Computed values

formula & space group & case & theory & result & observed \\
\hline
ZrMo$_2$O$_8$ & P$\bar{3}$m1 & - & PBE+D3(BJ) & lattice parameter a 5.924 angstrom; cell parameter along the c axis 5.830 angstrom; theoretical density 3.853 g/cc; mean nearest-neighbour distance 1.792 angstrom; avg. interlayer spacing 5.830 angstrom & ZrMo2O8 (monoclinic, C2/c): density = 4.771 g/cm³ (powder, X-ray density, X-ray diffraction) \\
B$_2$NAs & C2/m & O incorporated on the N sublattice, +3% biaxial strain in the (010) plane (indexed on the ordered cell), 25% O doping & DFT (PBEsol) & lattice parameter a 13.19 angstrom; unit-cell parameter b 2.611 angstrom; cell parameter along the c axis 5.507 angstrom; average bond length at the dopant site (3 nearest neighbors) 1.563 angstrom; atomic volume change ΔΩ/Ω$_0$ 0.950 % & - \\
LuGaO3 & P63/mmc & - & DFT (PBEsol) & lattice parameter a 3.418 angstrom; cell parameter along the c axis 11.56 angstrom; theoretical density 8.310 g/cc; mean nearest-neighbour distance 1.980 angstrom; average nearest-neighbor distance around Lu (CN = 6) 2.205 angstrom & LuGaO3 (phase not stated): density = 8.8 g/cm³ \\
CuCrO$_2$ & C2/m & - & DFT (PBEsol) & lattice parameter a 4.931 angstrom; unit-cell parameter b 2.958 angstrom; cell parameter along the c axis 5.961 angstrom & - \\
InP & - & (110) thin film, around 8 Å in thickness & DFT (PBEsol) & lattice parameter a 4.153 angstrom; unit-cell parameter b 5.874 angstrom; mean nearest-neighbour distance 2.522 angstrom; height difference Δz between the highest and lowest atoms 6.736 angstrom & - \\
HgCd2S2Se & P3m1 & In substituting for Cd (next to 3 S and 1 Se), 25% In & DFT (PBE) & lattice parameter a 4.320 angstrom; cell parameter along the c axis 10.54 angstrom; average bond length at the dopant site (4 nearest neighbors) 2.670 angstrom; atomic volume change ΔΩ/Ω$_0$ 2.833 % & - \\
Ag5HgSn2 & Pm & Cd substituting for Sn (site 1 of 2), 1 in 8 & r2SCAN meta-GGA & lattice parameter a 5.332 angstrom; unit-cell parameter b 4.828 angstrom; cell parameter along the c axis 6.065 angstrom; average bond length at the dopant site (12 nearest neighbors) 2.993 angstrom; atomic volume change ΔΩ/Ω$_0$ -0.855 % & - \\
monoclinic Cu2GeS3 & Cc & - & r2SCAN meta-GGA & lattice parameter a 6.421 angstrom; unit-cell parameter b 11.21 angstrom; cell parameter along the c axis 6.441 angstrom; theoretical density 4.484 g/cc; mean nearest-neighbour distance 2.246 angstrom; conventional unit-cell parameter β 109.0 degrees & a = 6.449, b = 11.319, c = 6.428 Å (on the paper's own axes), density = 4.36 g/cm³ \\
WSiC$_2$ & P6$_3$mc & Ga incorporated on the Si sublattice, 1 out of 8 & r2SCAN meta-GGA & lattice parameter a 3.125 angstrom; cell parameter along the c axis 11.18 angstrom; average bond length at the dopant site (4 nearest neighbors) 2.059 angstrom; atomic volume change ΔΩ/Ω$_0$ 1.367 % & - \\
AlBN$_2$ & Pmc2$_1$ & Pb incorporated on the Al sublattice, 1 out of 8 & r2SCAN meta-GGA & lattice parameter a 2.854 angstrom; unit-cell parameter b 5.107 angstrom; cell parameter along the c axis 4.621 angstrom; average bond length at the dopant site (4 nearest neighbors) 2.177 angstrom; atomic volume change ΔΩ/Ω$_0$ 4.711 % & - \\
ZnCdRh$_4$O$_8$ & F$\bar{4}$3m & - & DFT (PBEsol) & lattice parameter a 8.641 angstrom & - \\
LiAlPI & R3m & Zn incorporated on the Li sublattice, x_Zn = 25% & DFT-LDA & lattice parameter a 4.181 angstrom; cell parameter along the c axis 19.83 angstrom; average bond length at the dopant site (3 nearest neighbors) 2.335 angstrom; atomic volume change ΔΩ/Ω$_0$ 1.346 % & - \\